First-principles data

We ran r2SCAN+D3(BJ) on W$_3$NbS$_4$Te$_4$ [#156] (remark: doubtful) and found that its density of states N(E) averaged over approximately E$_F$ ± 0.4 eV is 0.233 states/eV per atom.

We ran SevenNet-l3i5 (machine-learned potential) on cubic CsO$_4$Cl (biaxially strained by +3.6% in the (111) plane) (remark: without LO-TO splitting) and found that its maximum zone-center phonon frequency (no LO-TO splitting) is 1008 cm-1.

When CdSn$_2$Se$_2$Te [#15] (C2 atomic arrangement with 56% mixed pairs) is calculated with PET-OMat-S (machine-learned potential), the formation energy is -0.4 eV per atom.

When CsCl-type YIr is calculated with BLYP, the K$_0$ is 128 GPa.

When Rb3CrO3 [P213] is calculated with PBE+U, the a is 8.900 angstrom.

When bcc Ta (under 2 GPa) is calculated with PET-MAD-S 1.6 (machine-learned potential), the G$_{Hill}$ is 36.83 GPa, the isotropic Young's modulus in the Voigt–Reuss–Hill (VRH) scheme is 101.6 GPa, the c$_{11}$ is 172.0 GPa, the c$_{12}$ is 124.8 GPa, the c$_{44}$ is 49.66 GPa and the Hill-averaged Poisson ratio is 0.380. When Ta (Im-3m) at ambient pressure is measured, the Young's modulus is 186.33 GPa (0.08 mm wire). When Ta (bcc, Im-3m) at ambient pressure is measured, the shear modulus is 69.2 GPa (polycrystal, 298 K), the C11 is 261 GPa (single crystal, 300 K, adiabatic), the C12 is 160 GPa (single crystal), the C44 is 82.5 GPa (298 K) and the Poisson's ratio is 0.342 (298 K).

When NiPd [P-6m2] is calculated with DFT-r2SCAN (remark: doubtful), the ⟨v$_F$⟩ is 2.399 10⁵ m/s.

When ordered W$_{0.5}$Mo$_{0.5}$S$_2$ [#187] (+3.6% [0001] uniaxial strain) is calculated with GFN1-xTB (tight binding), the calculated smallest direct gap is 1.008 eV. As measured, unstrained W0.5Mo0.5S2 (alloy, P63/mmc) has a smallest direct gap of 1.92 eV (80 K, reflectance).

We ran HSE06@PBE on ZnGe2Sn3O6 [P4mm] and found that its calculated smallest direct gap is 2.684 eV.

When a two-dimensional (2D) nanosheet of ordered Hf$_{0.5}$Ti$_{0.5}$SSe (+1.5% uniaxial strain along the shortest lattice vector, other dimensions fixed) is calculated with DFT-PBE, the calculated band gap is 0.2 eV.

When SiS2-type BeBr$_2$ (-3% [001] uniaxial strain) is calculated with HSE06@PBE, the calculated band gap is 6.5 eV.

We ran DFT-PBEsol on L12 LaSn$_3$ (+1.5% [001] uniaxial strain) (remark: doubtful) and found that its density of states N(E) averaged over approximately E$_F$ ± 0.2 eV is 0.598 states/eV per atom and its ⟨v$_F$⟩ is 6.094 10⁵ m/s.